Simulation summary

[r2SCAN] B2 CoFe in Pm-3m, Re-for-Co substitution (ReCo), sublattice concentration 1/16: near-Fermi-level density of states (DOS, window half-width ≈ 0.4 eV) = 0.475 states/eV per atom, spin polarization around the Fermi energy = -37.49 %, net spin magnetic moment per cell = 74.83 μ_B, largest on-site spin moment = 3.120 μ_B
[BEEF-vdW] Mg3VO4 in P2/c, neutral antisite vanadium on the Mg sublattice (site 2 of 3), 32 atoms per supercell: net spin magnetic moment per cell = 3 μ_B, largest on-site spin moment = 2.471 μ_B
[r²SCAN+SOC] Au7In6Sn2 in R3, Ge-for-In substitution (GeIn) (11-fold site), sublattice concentration 1/12: near-Fermi-level density of states (DOS, window half-width ≈ 0.4 eV) = 0.375 states/eV per atom
[SCAN] beta-tellurium(VI) oxide: calculated largest eigenvalue gap in the neighborhood of the Fermi level = 1.808 eV, calculated highest occupied to lowest unoccupied eigenvalue gap = 1.808 eV [expt.: band gap = 3.25 eV (VF3-type rhombohedral (phase I, beta-TeO3), powder)]
[PBEsol] MoFe2Al(110) slab in Fm-3m, 8.2 Å slab (remark: not the ground state): near-Fermi-level density of states (DOS, window half-width ≈ 0.2 eV) = 0.893 states/eV per atom, spin polarization around the Fermi energy = -16.78 %, largest on-site spin moment = 0.909 μ_B
[r2SCAN] Y2AgGa9 in P4/mmm: near-Fermi-level density of states (DOS, window half-width ≈ 0.4 eV) = 0.279 states/eV per atom
[r²SCAN+D4] CdHg2Zn2Te5(100) slab in C2, 20.0 Å slab: electron affinity (EA) = 4.43 eV
[HSE06] iridium(IV) oxide in Pa-3, As-for-O substitution (AsO), sublattice concentration 1/16: near-Fermi-level density of states (DOS, window half-width ≈ 0.4 eV) = 0.411 states/eV per atom
[PBEsol] CoRu3Ni2Ga6 in I4mm: average volume per atom = 12.6 Å3/atom
[LDA] TiNi3Zn2(10-10) slab in P-3m1, 10.6 Å slab: near-Fermi-level density of states (DOS, window half-width ≈ 0.2 eV) = 0.718 states/eV per atom
[AM05] Sr2NiH5 in I4mm, neutral Sr interstitial, 32-atom cell (remark: doubtful): net spin magnetic moment per cell = 1.007 μ_B
[r2SCAN] HfSn3S6Se2 in C2/m, neutral S-on-Se antisite, 24-atom cell, from the pure elements: defect formation enthalpy ΔH_f = -0.24 eV
[SCAN0] Cu2ZnGeTe4 in C2: calculated energy gap = 1.17 eV
[WC] In2Ga6As6BiP in Pm (remark: doubtful: it includes the strain energy of another functional's geometry): formation energy = -0.20 eV per atom
[r²SCAN+SOC] Sr3Pd in Cmcm, Ca-for-Sr substitution (CaSr) (14-fold site), sublattice concentration 1/18: near-Fermi-level density of states (DOS, window half-width ≈ 0.4 eV) = 0.695 states/eV per atom
[GW (G₀W₀@PBEsol)] Cd4Se3Te in Pm, neutral Se vacancy (site 3 of 3), 32-atom cell: calculated largest eigenvalue gap in the neighborhood of the Fermi level = 1.594 eV, calculated highest occupied to lowest unoccupied eigenvalue gap = 1.594 eV
[r2SCAN] MgCd3Zn2S6 in P31m: calculated minimum direct energy gap = 2.167 eV
[r2SCAN] Rh3Ga2Al2 in R-3m: unit-cell parameter a = 4.183 Å, length of lattice vector c = 20.35 Å, crystallographic density D_x = 8.111 g/cm^3, mean nearest-neighbour distance = 2.528 Å, closest atom–atom distance = 2.517 Å
[SG4] Y6GaAs2, (10-10) thin film, about 14 Å thick, orientation given in the ordered crystal's axes, with scandium in place of the outermost yttrium: work function = 2.86 eV
[LAK] C1b MnAuSb: net magnetization = 1.64 μB/atom
[r²SCAN+D3(BJ)-ATM] zinc monoxide(11-20) slab in R3m, 8.1 Å slab: surface energy σ = 1.30 J m⁻²
[GAM] Pd7Cu4Ga(10-10) slab in P-3m1, 7.3 Å slab (remark: doubtful): near-Fermi-level density of states (DOS, window half-width ≈ 0.2 eV) = 0.427 states/eV per atom
[HSE06] Ca2Cu3ZnGe4 in P-4m2, neutral vacancy on the Ge sublattice (VGe) (site 3 of 3), 30 atoms per supercell: near-Fermi-level density of states (DOS, window half-width ≈ 0.4 eV) = 0.331 states/eV per atom
[PBEsol] RuCo2Ni in R3m: formation energy = 0.14 eV per atom